CsMnBr3 (P63/mmc), (10-10) surface, 19.6 Å film
functional: DFT (PBEsol)
remark: not the ground state
largest spin moment on one atom: 4.457 μB

MoCs$_{2}$OF$_{5}$, (100) slab, slab thickness ca. 10 Å, Miller indices {110} referred to the underlying cubic lattice
functional: HSE12
largest spin moment on one atom: 0.558 μB

OsBaTeO$_{6}$ (P312)
functional: DFT (r2SCAN)
largest spin moment on one atom: 1.556 μB

xenotime-type DyAsO$_{4}$, (110) face, film thickness 5.0 Å
functional: hybrid DFT (HSE06)
largest spin moment on one atom: 4.911 μB

IrK$_{2}$O$_{4}$ (C2/m), neutral O-site vacancy (next to 1 Ir), supercell size: 28 atoms
functional: hybrid DFT (HSE06)
remark: doubtful: differences from other cells or methods may come from unequal k-meshes, smearings or other settings
largest spin moment on one atom: 0.802 μB

Cr$_{2}$NbSe$_{6}$, neutral Se-site vacancy (next to 2 Cr and 1 Nb) in a sheet, supercell size: 27 atoms
functional: hybrid DFT (HSE06)
largest spin moment on one atom: 3.022 μB

TaVO$_{4}$ (C2/m)
functional: DFT (r2SCAN)
largest spin moment on one atom: 1.561 μB

Sn$_{6}$Cu$_{4}$AuCo (P$\bar{3}$m1), (10$\bar{1}$0) face, film thickness 3.5 Å
functional: DFT (PBEsol)
remark: doubtful
largest spin moment on one atom: 0.797 μB

IrCa$_{4}$O$_{6}$ (R$\bar{3}$c)
functional: BLYP
largest spin moment on one atom: 0.578 μB
lab value: ordered moment 0.42 μB (for Ir, 4 K, neutron powder diffraction)

FeCsCl$_{4}$ (Pnma)
functional: DFT (r2SCAN)
largest spin moment on one atom: 3.885 μB

MnMgRbCl$_{6}$ (C2)
functional: DFT (r2SCAN)
largest spin moment on one atom: 3.764 μB

wolframite-type VFeO$_{4}$ (P2/c)
functional: DFT (PBEsol)
remark: not the ground state; doubtful: the moment doesn't fit the electron count, so bands are partly filled on this k-mesh
largest spin moment on one atom: 3.612 μB
lab value: VFeO4 (P-1): ordered moment 4.51 μB (for Fe, the largest of three sites, along the ellipse's major axis, at 2 K, by neutron diffraction)